PBEsol gives hcp Rh (space group P63/mmc) (at 8 GPa) an electronic density of states near the Fermi level (within about 0.2 eV) of 1.557 states/eV per atom, a directionally averaged bare plasma frequency of 8.693 eV, an ab-plane unscreened plasma frequency of 8.134 eV, a Drude plasma energy ħω_p along the c axis of 9.713 eV, a directionally averaged resistivity–mean free path product of 3.603 10⁻¹⁶ Ω m² and a basal-plane resistivity scaling figure of merit (ρ0λ) of 4.446 10⁻¹⁶ Ω m². Measurements on Rh (Fm-3m) find a product of resistivity and mean free path of 4.5 10⁻¹⁶ Ω m² (film, by Fuchs' model, Fuchs-Sondheimer fit of resistivity against thickness). Measurements on Rh (Fm-3m) at ambient pressure find a plasma energy of 4.16 eV (from infrared Drude fit, optical) and a plasma energy of 5.19 eV (from infrared Drude fit, optical).

OFR2 predicts that tetragonal BCaCu2Zn2 (space group P4/mmm) has an enthalpy of formation of -0.1 eV per atom.

r2SCAN+D3(BJ) gives trigonal CuLaS2 (space group P3m1) (pressure: 1 GPa) a low-frequency dielectric constant of 14.

rVV10 gives Ti2AlN (space group P63/mmc) (-2% uniaxial strain along [1-100]) an electronic density of states near the Fermi level (within about 0.2 eV) of 0.474 states/eV per atom.

PET-OMAD-S (machine-learned potential) gives tetragonal Ga2Sc3Zn (space group P4/mmm) an enthalpy of formation of -0.6 eV per atom.

HSE06 predicts that rhombohedral Cl6HfHg (space group R-3) (uniaxially strained by +3% along [0001]) has a computed smallest direct gap of 3.334 eV.

vdW-DF2 gives orthorhombic Cr2MnMo3V6 (space group Cmmm) a V/N of 14 Å3/atom.

r2SCAN predicts that tetragonal Ba2F6Mg (space group I4/mmm) has a lowest q = 0 optical phonon frequency ν_opt (minus sign if imaginary) of 81.21 1/cm, a mean high-frequency relative permittivity of 2.402, an orientationally averaged refractive index in the long-wavelength limit of 1.550 and a birefringence n∥ − n⊥ relative to the optic axis of -0.010.

HSE06+D3(BJ) gives trigonal Mo3Se7TaTe (space group P3m1) (pressure: 4.5 GPa) an electronic density of states near the Fermi level (within about 0.4 eV) of 0.179 states/eV per atom.

HSE06 gives Fe7Ga (space group I4/mmm) an enthalpy of formation of -0.1 eV per atom.

PET-OMAD-S (machine-learned potential) gives Hf2TiPt9 (space group P-3m1) (-1.5% biaxial strain in the (0001) plane) (remark: without LO-TO splitting) a maximum zone-center phonon frequency (no LO-TO splitting) of 204 1/cm.

rVV10 gives monoclinic CuS3Si (space group C2/m) a B0 of 29 GPa.

HISS predicts that Zr3S3SeTe2 (space group Cm) has a computed smallest direct gap of 1.159 eV.

r2SCAN predicts that hexagonal NiSn (space group P6_3/mmc) (at the lattice parameters of IrSn) has an avg. NN distance rNN of 2.700 angstrom and a mean Ni-site bond distance (CN = 8) of 2.729 angstrom.

r2SCAN predicts that triclinic AsGe2P2SbZn2 (space group P1) has a V/N of 22 Å3/atom.

PBEsol predicts that W2NbAl (space group P42/mmc) has an enthalpy of formation of -0.1 eV per atom.